AlCuRuNb [F-43m] / SevenNet-l3i5 (machine-learned potential) / wavenumber of the lowest-lying optical phonon at the Brillouin zone centre (negative if imaginary): 134.5 1/cm
SrCd2H6 [P-31m] / PBEsol / conduction-band effective mass: 0.47 m₀
Au<sub>9</sub>VNb<sub>2</sub> [P-3m1] / rVV10 (remark: doubtful: a missing or small moment may come from starting with too little spin, or none) / mean density of states in a window of roughly ±0.4 eV centred on E<sub>F</sub>: 1.512 states/eV per atom / spin polarisation near the Fermi level: 10.23 % / maximum spin magnetic moment on a single atom: 2.567 μB
CuTiF6 [Fm-3m] / SevenNet-0 (machine-learned potential) / elastic constant C<sub>11</sub>: 68.69 GPa / elastic constant C<sub>12</sub>: 91.81 GPa / elastic constant C<sub>44</sub>: 16.25 GPa
Heusler TaRu2Al [Fm-3m] / SOGGA11 / volume per atom: 14.7 A^3/atom
ordered Ge<sub>0.5</sub>Sn<sub>0.5</sub> [Pmna] / r²SCAN+rVV10 / volume per atom: 28.3 A^3/atom
AlGaLa [Amm2] / PET-OMat-S (machine-learned potential) / Voigt–Reuss–Hill shear modulus: 48.17 GPa / Hill-averaged Young's modulus: 115.1 GPa / highest zone-center phonon frequency of the computed cell: 317.6 1/cm / isotropic Poisson ratio (VRH): 0.195 / longitudinal acoustic velocity (polycrystalline average): 4.903 km s⁻¹ / v<sub>t</sub> (polycrystal): 3.017 km s⁻¹
stannite copper manganese tin sulfide, +1.5% (110) biaxial strain / PET-OMat-S (machine-learned potential) / wavenumber of the lowest-lying optical phonon at the Brillouin zone centre (negative if imaginary): 72.29 1/cm
ZnBaSi<sub>2</sub>N<sub>4</sub> [I-4] / WC / computed electronic band gap: 0.77 eV
Ag<sub>3</sub>CrSe<sub>4</sub> [P-43m] / PBEsol+DMFT / largest screened d-shell local moment in the paramagnetic phase: 1.673 μB / max. instantaneous d moment: 2.469 μB / quasiparticle mass enhancement: 2.425
GaAlTe<sub>5</sub> [I-4] / vdW-DF-C09 / computed electronic band gap: 1.08 eV
TaHf<sub>3</sub>CN<sub>3</sub> [Pm-3m] / HSE06 / mean density of states in a window of roughly ±0.2 eV centred on E<sub>F</sub>: 0.259 states/eV per atom
Ni<sub>4</sub>LaSi [Cmmm] / HSE12s+SOC / volume per atom: 14.0 A^3/atom
SrBa<sub>2</sub>SeO<sub>6</sub> [Fm-3m] / PBEsol / computed direct band gap: 2.661 eV
Sn<sub>2</sub>VS<sub>6</sub> [R-3] / r²SCAN+D3(BJ) / volumetric mass density: 4.155 g/cm³ / average nearest-neighbour interatomic distance: 2.423 Å / cell length a: 6.228 Å / c-axis lattice parameter: 17.16 Å / average of the 6 shortest interatomic distances from the V site: 2.382 Å
CdAuNiSr [R3m], +3% (11-20) biaxial strain / PBEsol+DMFT / largest screened d-shell local moment in the paramagnetic phase: 0.112 μB / max. instantaneous d moment: 0.897 μB / quasiparticle mass enhancement: 1.279
ordered CaCd<sub>0.5</sub>Zn<sub>0.5</sub>Se<sub>2</sub> [R3m] / DD-r²SCANH / computed direct band gap: 2.765 eV
Al<sub>5</sub>Mo<sub>3</sub> [Cmmm], fixed Ta<sub>3</sub>Al<sub>5</sub> cell / PBEsol / EPC constant λ: 1.030 / mean free path of electrons at 300 K: 1.518 nm
cubic CaZrF6 [Fm-3m] / HSE06 / computed electronic band gap: 9.32 eV
PtV [P4/mmm] / PBEsol+DMFT / largest screened d-shell local moment in the paramagnetic phase: 0.367 μB / max. instantaneous d moment: 1.944 μB / quasiparticle mass enhancement: 1.398
ordered Hg<sub>0.5</sub>Zn<sub>0.5</sub>S [Pmn2<sub>1</sub>] / Stillinger-Weber (force field) / wavenumber of the lowest-lying optical phonon at the Brillouin zone centre (negative if imaginary): 58.71 1/cm
Ba2YAgO4 [P4/mmm] / vdW-DF3-opt1 / elastic constant C<sub>44</sub>: -51.64 GPa
IrNaF<sub>6</sub> [R-3m] / SevenNet-0 (machine-learned potential) (remark: without LO-TO splitting) / maximum zone-center phonon frequency (no LO-TO splitting): 627 1/cm
SnInCu [P4/nmm] / r²SCAN / ρλ product along [001]: 11.42 10⁻¹⁶ Ω m²
Ba2HfOS3 [Immm] / MACE-MPA-0 (machine-learned potential) / volume per atom: 24.4 A^3/atom
NiTiSi<sub>4</sub> [C2/m] / PBEsol / volume per atom: 14.4 A^3/atom
BiNa<sub>2</sub>Rb [Fm-3m] / PBEsol (remark: doubtful: two programs disagree under PBEsol) / volume per atom: 31.6 A^3/atom
L12 GaPt<sub>3</sub> / WC / volume per atom: 14.9 A^3/atom [lab value: GaPt3 (P4/mbm): volume 14.76 Å³/atom (diffraction)]
TiAlO3 [No. 148] / AM05 / magnetic moment: 0.20 Bohr magnetons per atom
Au2AgCoIn2 [C2] / PBEsol+DMFT (remark: not the ground state) / largest screened d-shell local moment in the paramagnetic phase: 1.115 μB / max. instantaneous d moment: 1.668 μB / quasiparticle mass enhancement: 2.598
Ag2AlBSe4 [I-4] / HSE06 / computed electronic band gap: 2.39 eV
GaIrRuTi [F-43m] / LDA / volume per atom: 13.5 A^3/atom